Computed values

## MgTiN₂ (R3̄m), P = 3 GPa
r2SCAN results
volume: 10 Å³/atom

## Sn₃Si₅GeC₃ (Cm)
HISS+SOC results
volume: 18 Å³/atom

## Sc₃BiSbTe (C2/c)
PBEsol results
remark: doubtful: it relaxed to a cell whose proportions differ from the given one's by over 8%
volume: 25 Å³/atom

## GaAl₅SbAs₅ (P3m1)
HSEsol results
volume: 23 Å³/atom

## Hf2Mo2CN2 (Imm2)
BEEF-vdW results
volume: 12 Å³/atom

## Ga₅P₃AsSb (R3m)
r2SCAN results
volume: 22 Å³/atom

## WMo₃Ru₄ (P6̄m2)
HISS results
volume: 14 Å³/atom

## CdZnSn₂As₄ (I4̄), P = 4.5 GPa
HSE06 results
volume: 25 Å³/atom

## TaIr2Cu (I4/mmm)
PET-OMat-S (machine-learned potential) results
volume: 15 Å³/atom

## Ag2TiSe3 (Imm2)
r2SCAN results
volume: 26 Å³/atom

## laitakarite (Bi₄Se₃) (R3̄m), -3% strain applied along the [11̄00] axis
SCAN+rVV10 results
volume: 30 Å³/atom
experimental value: unstrained Bi4Se3 (R-3m): volume = 30.08 Å³/atom (diffraction)

## BeHgCd₂S₄ (R3m)
SevenNet-l3i5 (machine-learned potential) results
volume: 23 Å³/atom

## beta-Sn (I41/amd), -1.2% biaxial strain in the (100) plane
PET-OMat-S (machine-learned potential) results
volume: 28 Å³/atom
experimental value: unstrained Sn (I41/amd): volume = 27.06 Å³/atom (298 K, diffraction)

## PtSSe (R3̄m)
HSE06+D3(BJ) results
volume: 19 Å³/atom

## Ga₂AlP₂Sb (Imm2)
BEEF-vdW results
volume: 24 Å³/atom

## V₄FeW₃ (Im3̄m)
PET-OMAD-S (machine-learned potential) results
volume: 14 Å³/atom